Simulation summary

Task: estimate the PBE result for Te (space group P3_121, #152).
Answer: elastic constant C44 55.83 GPa, Poisson's ratio (Hill average) 0.263, longitudinal speed of sound in a polycrystal 3.623 km/s, transverse speed of sound in a polycrystal 2.055 km/s and elastic Debye temperature 210.0 K
In experiments on Te (P3121), the C44 is 31.2 GPa (trigonal, single crystal, constant electric field), the Poisson's ratio is 0.33 (hexagonal), the longitudinal speed of sound is 2610 m/s (hexagonal, 293 K), the transverse speed of sound is 1.41 km/s (polycrystal, 98% dense, ultrasonic pulse-echo) and the Debye temperature is 153 K (low-temperature value).

Task: estimate the SevenNet-l3i5 (machine-learned potential) result for Ca2ZrPbO6 (space group P4/mmm).
Answer: elastic constant C44 49.70 GPa

Q: What does AM05 give for cubic perovskite CsGeI3?
A: The elastic constant C44 is 9.05 GPa, the Poisson's ratio (Hill average) is 0.242, the longitudinal speed of sound in a polycrystal is 2.692 km/s, the transverse speed of sound in a polycrystal is 1.571 km/s and the elastic Debye temperature is 150.3 K.

Task: estimate the PBEsol result for Pt (space group Fm-3m).
Answer: elastic constant C44 74.63 GPa, Poisson's ratio (Hill average) 0.397, longitudinal speed of sound in a polycrystal 4.180 km/s, transverse speed of sound in a polycrystal 1.730 km/s and elastic Debye temperature 236.2 K
When it is measured, the C44 is 76 GPa (fcc), the Poisson's ratio is 0.39 (298 K), the longitudinal speed of sound is 3.96 km/s (polycrystal, 293 K), the transverse speed of sound is 1730 m/s, or 1.73 km/s (293 K) and the Debye temperature is 240 K (compiled low-temperature limit).

Q: What does PET-OMat-S (machine-learned potential) give for PbSi5N8 (space group R-3m, #166)?
A: The elastic constant C44 is 177.1 GPa.

Q: What does MACE-MPA-0 (machine-learned potential) give for InCuCo (space group P3m1, #156)?
A: The elastic constant C44 is 32.78 GPa, the Poisson's ratio (Hill average) is 0.398, the longitudinal speed of sound in a polycrystal is 4.116 km/s, the transverse speed of sound in a polycrystal is 1.694 km/s and the elastic Debye temperature is 233.6 K.

Task: estimate the MACE-MPA-0 (machine-learned potential) result for Ca3BAsO3 (space group P6_3/mmc, #194).
Answer: elastic constant C44 28.96 GPa

Q: What does MACE-MPA-0 (machine-learned potential) give for FeGe2SeTe2 (space group P3m1, #156) (remark: not the ground state)?
A: The elastic constant C44 is 6.70 GPa, the Poisson's ratio (Hill average) is 0.376, the longitudinal speed of sound in a polycrystal is 2.966 km/s, the transverse speed of sound in a polycrystal is 1.321 km/s and the elastic Debye temperature is 154.8 K.

Task: estimate the SevenNet-l3i5 (machine-learned potential) result for Mn2FeLiO6 (space group R3, #146).
Answer: elastic constant C44 55.47 GPa, Poisson's ratio (Hill average) 0.284, longitudinal speed of sound in a polycrystal 6.923 km/s, transverse speed of sound in a polycrystal 3.801 km/s and elastic Debye temperature 589.1 K

Q: What does LDA give for GaScN2 (space group P4/mmm, #123)?
A: The elastic constant C44 is 159.0 GPa.

Task: estimate the MACE-MPA-0 (machine-learned potential) result for LiLaTi2O6 (space group P4/mmm).
Answer: elastic constant C44 72.86 GPa

Task: estimate the PET-OMat-S (machine-learned potential) result for Mg7Se2Te5 (space group R3m, #160).
Answer: elastic constant C44 10.14 GPa, Poisson's ratio (Hill average) 0.348, longitudinal speed of sound in a polycrystal 3.849 km/s, transverse speed of sound in a polycrystal 1.859 km/s and elastic Debye temperature 195.4 K